Computed values

## hexagonal Ga₂S₃
HSE06 results
calculated lowest direct bandgap: 2.972 eV
measured: Ga2S3 (Cc): band gap = 3.2 eV

## KCN in Cc, at 1 GPa
PBEsol results
calculated lowest direct bandgap: 5.057 eV

## MgZn₂SSe₂ in No. 36
LDA results
calculated lowest direct bandgap: 2.021 eV

## Al5PSb4 in R3m, +1.5% biaxial strain in the (0001) plane, other dimensions held
HSE06 results
calculated lowest direct bandgap: 0.862 eV
mh* (harmonic average over directions): 0.217 mₑ
energy difference ΔE with respect to the unstrained lattice: 5.431 meV per atom
mean in-plane normal stress in the tension-positive convention: 2.078 GPa

## CuHg₂InS₄ in No. 8, ε_biax = -3.6% in the (100) plane
HSE06 results
calculated lowest direct bandgap: 0.605 eV

## γ-SeO₂ in No. 26
HSEsol results
calculated lowest direct bandgap: 5.181 eV

## CH₃F₂NOS in No. 2, ε_biax = -2% in the (100) plane
HISS results
calculated lowest direct bandgap: 8.020 eV

## AgCdHgBSe₄ in No. 82, uniaxial [100] strain of +3%, laterally clamped
HSE06 results
calculated lowest direct bandgap: 0.799 eV
energy difference ΔE with respect to the unstrained lattice: 5.155 meV per atom
uniaxial stress (tension positive): 2.326 GPa

## Cs₂TlAlCl₆ in No. 225, at the lattice parameters of Cs₂TlRhCl₆
HSE06 results
calculated lowest direct bandgap: 5.202 eV
Voigt–Reuss–Hill shear modulus: 8.61 GPa
Young's modulus (Voigt–Reuss–Hill average): 22.94 GPa
elastic modulus C11: 46.24 GPa
elastic modulus C12: 10.86 GPa
elastic modulus C44: 5.08 GPa

## gamma-CsPbI₃ in No. 62, ε_biax = +1.5% in the (001) plane
M06-SX results
calculated lowest direct bandgap: 3.511 eV

## BeAl2SiN4 in I-42m
HSE06 results
calculated lowest direct bandgap: 4.718 eV
Voigt–Reuss–Hill shear modulus: 148.9 GPa
Young's modulus (Voigt–Reuss–Hill average): 365.3 GPa
elastic modulus C11: 334.1 GPa
elastic modulus C12: 159.3 GPa
elastic modulus C13: 164.4 GPa

## Ba3Sc2Bi4 in C2/m, -1.5% biaxial strain in the (100) plane
r2SCAN results
calculated lowest direct bandgap: 0.702 eV

## C₄HN₅ in No. 14, uniaxial [100] strain of +1.5%, laterally clamped
DD-RSH-CAM results
calculated lowest direct bandgap: 7.139 eV

## CsRbZnH₄ in No. 63
rVV10 results
calculated lowest direct bandgap: 1.866 eV

## n-decane (C₁₀H₂₂)
HISS results
calculated lowest direct bandgap: 8.932 eV

## AgCd2SbSe4 in Cm
PBEsol results
calculated lowest direct bandgap: 1.014 eV

## Au2HgSiS3Se in Cm, on the lattice of Ag2HgSiS3Se
evGW0@r2SCAN results
calculated lowest direct bandgap: 1.195 eV

## C₂HgN₂ in No. 122, under 2 GPa pressure
MN12-SX results
calculated lowest direct bandgap: 6.303 eV

## BaBiCuTe₂Se in No. 36
PBEsol results
calculated lowest direct bandgap: 0.740 eV

## ordered Cs₀.₅Na₀.₅Br in No. 129, ε_biax = -1.5% in the (001) plane
N12-SX results
calculated lowest direct bandgap: 5.163 eV

## Sc₂O₃ in No. 61
evGW0@r2SCAN results
calculated lowest direct bandgap: 6.613 eV
measured: Sc2O3 (Ia-3): band gap = 6.3 eV

## Ta2Te8ICl in C2
HSE06+D3(BJ) results
calculated lowest direct bandgap: 0.704 eV

## chalcopyrite ZnSnAs₂ in No. 122, +2.4% uniaxial deformation along [110]
PBEsol results
remark: doubtful: the gap is so narrow that the bands may be crossed or inverted
calculated lowest direct bandgap: 0.032 eV
measured: unstrained ZnSnAs2 (I-42d): band gap = 0.7 eV

## BTe in No. 42
HSE06 results
calculated lowest direct bandgap: 3.160 eV
median optical transition energy E_med: 5.593 eV